According to DFT (PBEsol), Cd$_{2}$HgZnTe$_{4}$ in P-4m2 has a mean atomic volume of 32.6 Å³ per atom. According to HISS, NaScO$_{2}$ in I-42d has a mean atomic volume of 15.1 Å³ per atom. Measurements on NaScO2 (R-3m) find a volume of 11.77 Å³/atom (diffraction). According to DFT (LDA), NiIr$_{2}$ in P-3m1 has a mean density of states in a window of roughly ±0.2 eV centred on E$_{F}$ of 1.243 states/eV per atom and an average v$_{F}$ of 4.082 10⁵ m/s. At the PBEsol+DMFT level, Na$_{2}$IrNi in R3m shows a maximum dynamically screened moment of a d shell in the paramagnetic state of 0.376 μB, a largest instantaneous d-shell magnetic moment of 1.070 μB and a quasiparticle mass enhancement of 1.536. According to DFT (r2SCAN), SrCu$_{2}$Si$_{2}$ in I4/mmm has a mean atomic volume of 17.2 Å³ per atom. Experiment gives SrCu2Si2 (I4/mmm) a volume of 17.64 Å³/atom (diffraction). According to PBEsol+DMFT, Nb$_{2}$WSi$_{6}$ in C222 (on the lattice of V2WSi6) has a theoretical band gap of 0.00 eV. According to DFT (r2SCAN), Pb$_{5}$ZnS$_{5}$Te in Cm has a ΔE$_{f}$ of -0.64 eV atom⁻¹. At the HSE06+D3(BJ) level, WMo$_{3}$S$_{8}$ in P-6m2 (+3.38% shear strain between [1-100] and [0001]) shows a lowest optical phonon frequency at Γ (imaginary shown as negative) of 18.47 cm-1. At the r²SCAN+rVV10 level, Ti$_{3}$In in Pm-3m shows a theoretical band gap of 0.00 eV. At the DFT (r2SCAN) level, In$_{4}$GaP$_{4}$Sb in Imm2 (at 6 GPa) shows a lowest optical phonon frequency at Γ (imaginary shown as negative) of 26.39 cm-1. At the PET-MAD-S 1.6 (machine-learned potential) level, NbMo2C in Cmcm shows a K$_{0}$ of 228 GPa. According to PBEsol+D3(BJ), K2SiN2 in I4/mmm has a mean atomic volume of 20.0 Å³ per atom. According to PBEsol on HSE06 bands with spin–orbit coupling, CsPd$_{2}$H in Fd-3m has a Tr(μ$_{h}$)/3 at room temperature of 22.88 cm² V⁻¹ s⁻¹. At the vdW-DF level, Mg$_{2}$HfZn$_{6}$ in P6/mmm shows a ΔE$_{f}$ of -0.21 eV atom⁻¹. According to DFT (LDA), Pd$_{3}$SeS$_{5}$ in P3m1 (remark: doubtful) has a mean density of states in a window of roughly ±0.2 eV centred on E$_{F}$ of 0.395 states/eV per atom. At the HISS level, Ag$_{2}$CdHfS$_{2}$Te$_{2}$ in Fmm2 shows a theoretical band gap of 1.67 eV. According to DFT (r2SCAN), ScZrNi$_{2}$ in P4/mmm has a theoretical band gap of 0.00 eV. According to Tersoff (force field), zinc-blende ZnO (+1.5% uniaxial strain along [001]) has a mean atomic volume of 11.8 Å³ per atom. When unstrained ZnO (P63mc) is measured, the volume is 11.90 Å³/atom (293 K, diffraction). At the DFT (r2SCAN) level, TiTaMoRu in P4mm shows a mean atomic volume of 15.6 Å³ per atom. According to DFT (PBEsol), CdSnO$_{3}$ in R3c (remark: doubtful) has an average high-frequency dielectric constant of 5.304, an average lattice thermal conductivity at room temperature of 7.098 W/mK, a phonon thermal conductivity perpendicular to the c-axis at room temperature of 7.243 W/mK and an isotropically averaged refractive index n(λ → ∞) of 2.303. At the MS-B86bl level, Ti$_{2}$NbN$_{3}$ in Immm shows a ΔE$_{f}$ of -1.39 eV atom⁻¹. At the DFT (r2SCAN) level, CsKO$_{2}$Cl in Cm (on the lattice of CsRbO2Cl) shows a theoretical band gap of 0.00 eV. According to hybrid DFT (HSE06), Ca$_{2}$PtAu in Amm2 has a mean atomic volume of 24.4 Å³ per atom. At the PET-OMat-S (machine-learned potential) level, MnGe$_{4}$S$_{2}$Se$_{3}$ in R3m (remark: not the ground state) shows a second-order elastic constant C$_{11}$ of 59.62 GPa, a second-order elastic constant C$_{12}$ of 45.11 GPa, a second-order elastic constant C$_{13}$ of 19.83 GPa, a second-order elastic constant C$_{33}$ of 33.58 GPa and a second-order elastic constant C$_{44}$ of -19.57 GPa. According to DFT (r2SCAN), CdGa$_{4}$Bi$_{4}$Se in R3m (remark: without LO-TO splitting) has a top zone-centre optical mode of 225 cm-1. According to DFT (LDA), Pb5SnTe6 in C2/m (remark: doubtful) has an electron effective mass of 0.11 m_0. At the HSE06+D3(BJ) level, NbS$_{2}$ in R3m (on the lattice of NbSe2) shows a theoretical band gap of 0.00 eV. In experiments on unstrained NbS2 (phase not stated), the band gap is 0 eV (a metal, no gap). According to DFT (PBEsol), RbOsF$_{6}$ in R-3m (on the lattice of CsOsF6) has a max. atomic spin moment m$_{s}$ of 1.591 μB. At the hybrid DFT (HSE06) level, HfPtPd$_{2}$ in P4/mmm shows a mean atomic volume of 15.9 Å³ per atom. At the r²SCAN+D3(BJ) level, GaAsSiS in P3m1 shows a density ρ of 3.819 g cm⁻³, a nearest-neighbor distance averaged over all atoms of 2.352 angstrom, a unit-cell parameter a of 3.640 angstrom, a lattice constant c of 7.760 angstrom and an average distance from the S site to its 3 nearest neighbors of 2.340 angstrom. At the BLYP level, SrMgMnPt$_{2}$ in I-4m2 (remark: not the ground state) shows a net spin moment of 0.86 Bohr magnetons per atom. At the DFT (PBEsol) level, Li$_{2}$BaSiO$_{4}$ in I-42m shows a ΔE$_{f}$ of -2.67 eV atom⁻¹.